## Sr2Sb2O2S3 [P2/c]
DD-r2SCANH with spin-orbit coupling results
computed band gap: 2.44 eV
experiment: Sr2Sb2O2S3 (P21/c): band gap = 2.44 eV (powder, diffuse reflectance)

## TlSe-type InGaSe2 [I4/mcm]
DFT (r2SCAN) results
computed band gap: 0.00 eV

## NaRhF6 [R-3]
hybrid DFT (HSE06) results
computed band gap: 2.04 eV

## ZrNbI₅ [P1]
r2SCAN+D4 results
computed band gap: 0.72 eV

## GdHO [F-43m]
DFT (r2SCAN) results
computed band gap: 3.54 eV

## SrCrCl4 [I4/mcm]
r2SCAN+U results
computed band gap: 2.42 eV

## CsNa₃CdTe₃ [Pmm2]
HSEsol results
computed band gap: 1.42 eV

## NaFe₄S₄ [P1]
hybrid DFT (HSE06) results
computed band gap: 0.87 eV

## Tl₂HgSnSe₄ [I4̄2m]
HSE06+D3 results
computed band gap: 0.96 eV
experiment: band gap = 1.26 eV

## Pb4CuO5 [P4]
r2SCAN+rVV10 results
computed band gap: 0.77 eV

## BaZn₂F₆ [P6₃/mcm]
hybrid DFT (HSE06) results
computed band gap: 7.12 eV

## Ca2Zn2HfN4 [C2/m]
DFT (r2SCAN) results
computed band gap: 1.78 eV